Calculated properties

## La2Ag2NiO4 (P4/mmm)
r²SCAN results
shear modulus of elasticity: 27 GPa
Young's modulus of elasticity: 73 GPa

## Rh7As5Se11 (R3)
r²SCAN results
shear modulus of elasticity: 76 GPa
Young's modulus of elasticity: 187 GPa

## tantalum oxide (Ta3O2) (P4/mmm)
r²SCAN results
shear modulus of elasticity: 124 GPa
Young's modulus of elasticity: 316 GPa

## SrPdH4 (C2/c)
r²SCAN+rVV10 results
shear modulus of elasticity: 21 GPa
Young's modulus of elasticity: 53 GPa

## C40 NbSi2 (P6_222)
r²SCAN results
shear modulus of elasticity: 152 GPa
Young's modulus of elasticity: 358 GPa
experimental value: shear modulus 153.2 GPa (single crystal, resonant ultrasound spectroscopy), Young's modulus 362.8 GPa

## CuCdBe2AlTe5 (P1)
r²SCAN+rVV10 results
shear modulus of elasticity: 28 GPa
Young's modulus of elasticity: 72 GPa

## HfOS (I4/m)
r²SCAN+rVV10 results
shear modulus of elasticity: 44 GPa
Young's modulus of elasticity: 115 GPa

## CaTiTa3V2Co2Ru4Sb7 (P1)
r²SCAN results
shear modulus of elasticity: 56 GPa
Young's modulus of elasticity: 145 GPa

## FeGa2(PO4)3 (Cmcm)
r²SCAN+U results
shear modulus of elasticity: 79 GPa
Young's modulus of elasticity: 195 GPa

## Sb4As2Te3 (P-3m1)
r²SCAN+rVV10 results
shear modulus of elasticity: 26 GPa
Young's modulus of elasticity: 65 GPa

## BaSrMgIrO6 (F-43m)
r²SCAN results
shear modulus of elasticity: 83 GPa
Young's modulus of elasticity: 208 GPa

## potassium mercury tin telluride (K2HgSnTe4) (I-42m)
r²SCAN+rVV10 results
shear modulus of elasticity: 13 GPa
Young's modulus of elasticity: 32 GPa

## Cs4CdTe3 (P42/mnm)
r²SCAN+rVV10 results
shear modulus of elasticity: 5 GPa
Young's modulus of elasticity: 14 GPa

## LiScNiGa intermetallic (F-43m)
r²SCAN results
shear modulus of elasticity: 52 GPa
Young's modulus of elasticity: 132 GPa

## CeTiO4 (I41/amd)
r²SCAN+U results
shear modulus of elasticity: 50 GPa
Young's modulus of elasticity: 137 GPa

## Fe7Ru2Si9 (P-3m1)
r²SCAN results
shear modulus of elasticity: 125 GPa
Young's modulus of elasticity: 325 GPa